DFT results

rVV10 gives triclinic C20H10N2 (P-1) (at a pressure of 1.5 GPa) a calculated E_gap of 0.75 eV. HISS gives triclinic As10Fe4O22Pb (P-1) (biaxially strained by +1% in the (001) plane) (remark: not the ground state) a largest local spin magnetic moment μ_spin of 4.273 μB. DFT (r2SCAN) gives monoclinic As2In2ORb2 (C2/m) a median energy of optical transitions of 4.306 eV. hybrid DFT (HSE06) gives hexagonal HgSeSnTe (P63mc) (at a pressure of 1.5 GPa) a calculated direct gap Eg,dir of 0.640 eV and a median energy of optical transitions of 3.268 eV. PBEsol+SOC gives tetragonal Co3Ni5 intermetallic (P4/mmm) (in the Co3Cu5 lattice) a magnetic moment of 1.05 Bohr magnetons per atom. SevenNet-l3i5 (machine-learned potential) predicts that Zr4Ti4Ag3Au (I4mm) has an arithmetic mean of the Voigt and Reuss shear moduli of 31.55 GPa, a Hill-averaged Young's modulus of 86.63 GPa, an elastic modulus C11 of 161.8 GPa, an elastic modulus C12 of 74.25 GPa, an elastic modulus C13 of 96.76 GPa and an elastic modulus C33 of 167.8 GPa. DFT (r2SCAN) gives Ru2CoNiSi4 (Cmmm) (+0.5% biaxial strain in the (010) plane) (remark: doubtful: the average over energy may be far from the value at the Fermi level itself, and can even change the other way) a DOS within ~0.2 eV of EF of 0.599 states/eV per atom. DFT (PBEsol) gives MnCo4Al5 (P4/mmm) (on the lattice of MnCo4Ga5) a mean nearest-neighbor separation of 2.466 Å and an average distance from the Al site to its first coordination shell of 2.550 Å. hybrid DFT (HSE06) gives monoclinic As2O8PbTi (C2/m) a volume per atom of 14.3 Å^3/atom. DFT (r2SCAN) gives hexagonal Sb2Sc3Te (P63/mmc) (ε_[1-100] = +1%, uniaxial) a DOS within ~0.4 eV of EF of 0.419 states/eV per atom, an energy relative to the unstrained structure of 0.654 meV per atom and a σ_uniaxial (tensile > 0) of 0.874 GPa. PET-OMat-S (machine-learned potential) predicts that tetragonal Sr2Pd3ZnGa4 intermetallic (P-4m2) has an arithmetic mean of the Voigt and Reuss shear moduli of 14.07 GPa, a Hill-averaged Young's modulus of 39.57 GPa, an elastic modulus C11 of 102.0 GPa, an elastic modulus C12 of 38.60 GPa, an elastic modulus C13 of 66.62 GPa and an elastic modulus C33 of 84.95 GPa. Measurements on unstrained MnCo2Ge (L21 Heusler, Fm-3m) find a band gap of 0 eV (metallic, no gap). PBEsol+DMFT predicts that MnCo2Ge (Fm-3m) (-2% biaxial strain in the (111) plane) has a calculated E_gap of 0.00 eV. DFT (r2SCAN) predicts that rhombohedral titanium gallium nitride Ti2GaN (R-3m) has a formation energy from the elements of -1.28 eV atom⁻¹. MACE-MPA-0 (machine-learned potential) predicts that monoclinic chromium tantalum zirconium carbide Cr2TaZrC4 (P2/m) (remark: not the ground state) has a bulk elastic modulus of 270 GPa. hybrid DFT (HSE06) predicts that Ca4SnGeTe6 (C2/m) has a calculated direct gap Eg,dir of 1.585 eV and a directionally averaged hole effective mass (harmonic mean) of 0.301 m0. SCAN+rVV10 predicts that C6H8O4 (P1) (+1.2% biaxial strain in the (010) plane) has a calculated direct gap Eg,dir of 3.753 eV. DFT (r2SCAN) predicts that orthorhombic GeN4SiZr (Imma) (biaxially strained by +1% in the (001) plane) has a cell parameter a of 6.015 Å, a lattice constant b of 6.031 Å, a cell parameter along the c axis of 8.365 Å, a density of 5.428 g/cm³, a mean nearest-neighbor separation of 1.897 Å and a shortest N–neighbor distance in the first coordination shell of 1.762 Å. PET-OMat-S (machine-learned potential) gives tetragonal CoAl5 intermetallic (P4/mmm) a volume per atom of 14.8 Å^3/atom. hybrid DFT (HSE06) gives Hg3Cd3SSe5 (P3m1) a calculated E_gap of 0.56 eV. PET-MAD-S 1.6 (machine-learned potential) gives orthorhombic TiNbMo14 intermetallic (Cmmm) an arithmetic mean of the Voigt and Reuss shear moduli of 91.63 GPa, a Hill-averaged Young's modulus of 232.6 GPa, a Hill-averaged Poisson ratio of 0.269, a speed of sound (longitudinal, polycrystalline) of 5.471 km s⁻¹, an aggregate shear-wave velocity VS of 3.074 km s⁻¹ and an elastic Debye temperature θD of 405.1 K. HISS gives monoclinic C10H6B2F4N4 (C2/m) (at a pressure of 4 GPa) a calculated E_gap of 5.05 eV. PET-OMAD-S (machine-learned potential) predicts that tetragonal AgSe4SiTl (I-4) has a lowest zone-center optical phonon frequency (negative if imaginary) of 46.46 cm-1. PET-OMAD-S (machine-learned potential) gives MgAu2SnS4 (I-42m) (remark: without LO-TO splitting) an ω_max(Γ) of 321 cm-1. DFT (PBEsol) gives rhombohedral BrF2Na (R-3m) a median energy of optical transitions of 7.767 eV.